Crystal & Space group & Case & experiment & Theory & Remark & Result \\
\hline
tetragonal La2ScAlO6 & P4/mcc, tetragonal & - & - & PBEsol & - & average electron effective mass 0.67 m₀ \\
monoclinic SnGeSb4Te8 & P2/m, monoclinic & - & - & PBE & - & average volume per atom 31.2 A^3/atom \\
double perovskite strontium copper tellurate & - & - & ordered moment 0.69 μB (for Cu, at 1.5 K, by neutron diffraction) & LDA & - & maximum spin magnetic moment on a single atom 0.574 μ_B \\
hexagonal Cr6IrPd & P-6m2, hexagonal & - & - & PBE & - & average volume per atom 12.6 A^3/atom \\
rhombohedral Ta3MoO6 & R3, rhombohedral & +1% uniaxial strain along [0001] & - & PBEsol & - & N(E) within ~0.2 eV of E_F 0.531 states/eV per atom; E_strain 1.093 meV atom⁻¹; tension-positive uniaxial stress 3.478 GPa \\
rhombohedral Pb2ZrHfO6 & R3m, rhombohedral & +0.8% uniaxial strain along [0001] & - & PBE & doubtful & hole conductivity effective mass (directional harmonic mean) 0.975 m₀ \\
monoclinic WMoSSe3 & Cm, monoclinic & - & - & HSE06 & - & theoretical lowest direct bandgap 1.657 eV \\
rock-salt lithium chloride & Fm-3m, cubic & - & band gap 9.4 eV (rock salt, mostly low-temperature values) & GW (G0W0 from LDA) & - & theoretical lowest direct bandgap 9.204 eV \\
wurtzite ZnSe & P63mc & +1.2% biaxial strain in the (10-10) plane & - & Stillinger-Weber (force field) & - & E_strain 2.159 meV atom⁻¹; average in-plane stress (σ_xx + σ_yy)/2 (tensile > 0) 1.288 GPa \\
monoclinic NiSbSe4 & P2/m, monoclinic & +0.75% biaxial strain in the (001) plane & - & PBEsol & - & a-axis length 5.170 Å; length of lattice vector b 3.752 Å; lattice constant c 6.471 Å; calculated density 6.568 g/cm3; nearest-neighbor distance averaged over all atoms 2.491 Å; shortest Ni–neighbor distance in the first coordination shell 2.425 Å \\
orthorhombic Pb2SnTiO6 & Pmm2, orthorhombic & - & - & r2SCAN & - & hole conductivity effective mass (directional harmonic mean) 0.605 m₀ \\
ordered Cd0.75Zn0.25I2 & - & 2D slab & - & LDA & - & hole conductivity effective mass (directional harmonic mean) 0.508 m₀ \\
tetragonal Mn5Fe3 & I4/mmm, tetragonal & - & - & MEAM (force field) & without LO-TO splitting & top zone-centre optical mode 230 cm⁻¹ \\
orthorhombic In5GaN6 & Pmm2, orthorhombic & - & - & PBE & - & E_f 0.06 eV per atom \\
monoclinic Sc4InB2N7 & Cm, monoclinic & -0.5% biaxial strain in the (001) plane & - & SevenNet-0 (machine-learned potential) & - & average volume per atom 12.0 A^3/atom \\
Ba2Hf2Se3Te3 & P-6m2 & at 4 GPa & - & PBE & - & average volume per atom 29.3 A^3/atom \\
monoclinic Cd4SSe2Te & C2/m, monoclinic & - & - & PET-OMAD-S (machine-learned potential) & - & average volume per atom 22.9 A^3/atom \\
Ge7C & P3m1 & -0.8% biaxial strain in the (0001) plane & - & PBEsol & - & E_strain 1.645 meV atom⁻¹; average in-plane stress (σ_xx + σ_yy)/2 (tensile > 0) -1.501 GPa \\
trigonal ordered Sn0.5Ge0.5O2 & P321, trigonal & at 1 GPa & - & r2SCAN & - & hole conductivity effective mass (directional harmonic mean) 1.355 m₀ \\
Hf2SSe2Te & P3m1 & - & - & rev-vdW-DF2 & without LO-TO splitting & top zone-centre optical mode 291 cm⁻¹ \\
trigonal HfSi3C2Ge2 & P3m1, trigonal & - & - & LDA & - & average volume per atom 14.6 A^3/atom \\
In2PAs & P3m1 & - & - & PET-OMAD-S (machine-learned potential) & - & bulk modulus 59 GPa \\
orthorhombic MnFePtNi & Cmmm, orthorhombic & - & - & MACE-MPA-0 (machine-learned potential) & - & average volume per atom 13.1 A^3/atom \\
hexagonal MoSSe & P-6m2, hexagonal & +3% biaxial strain in the (0001) plane & - & vdW-DF-C09 & - & E_strain 24.79 meV atom⁻¹; average in-plane stress (σ_xx + σ_yy)/2 (tensile > 0) 6.696 GPa \\